Calculated properties

Task: estimate the HSEsol result for LiBa4Ta3O12 (P6_3mc, hexagonal).
Answer: electronic permittivity 4.19

Task: estimate the PBEsol result for ZnAl2O4 spinel (Fd-3m).
Answer: electronic permittivity 3.49

Q: What does PBE0 give for 2H-MoSe2 (P6_3/mmc, hexagonal)?
A: The electronic permittivity is 10.5.
In the lab, it shows an electronic permittivity of 17.1 (2H, in the basal plane, infrared reflectivity).

Q: What does RPBE give for TbMnO3 (Pnma, orthorhombic)?
A: The electronic permittivity is 7.06.
Experimentally, it has an electronic permittivity of 5.73 (orthorhombic distorted perovskite, single crystal, along c, infrared reflectivity).

Task: estimate the r2SCAN0 result for Be2(BO3)(OH) (Pbca).
Answer: electronic permittivity 2.45

Q: What does r2SCAN with independent particles and G0W0's gap give for rock-salt NaCl (Fm-3m) (on the r2SCAN structure)?
A: The electronic permittivity is 2.28.
As measured, NaCl (Fm-3m) has an electronic permittivity of 2.33 (290 K).

Q: What does PBE give for PbF2 (Fm-3m, cubic)?
A: The electronic permittivity is 3.29.
Experiment gives PbF2 (Fm-3m) an electronic permittivity of 2.9 (fluorite, approximate value).

Q: What does BLYP give for NaBa4Sb3O12 (Im-3m)?
A: The electronic permittivity is 4.41.

Task: estimate the PBE result for CaV2O6 (C2/m, monoclinic) (remark: it relaxed far from the starting structure).
Answer: electronic permittivity 3.74

Q: What does HSE06+D3 give for rock-salt SrSe?
A: The electronic permittivity is 4.75.
Experimentally, it has an electronic permittivity of 4.9 (rock-salt).

Q: What does r2SCAN0 give for AlN?
A: The electronic permittivity is 3.96.
In the lab, it shows an electronic permittivity of 4.6.

Task: estimate the HSE06+D3 result for tetragonal KN3 (I4/mcm).
Answer: electronic permittivity 2.48
Measurements on it find an electronic permittivity of 2.3.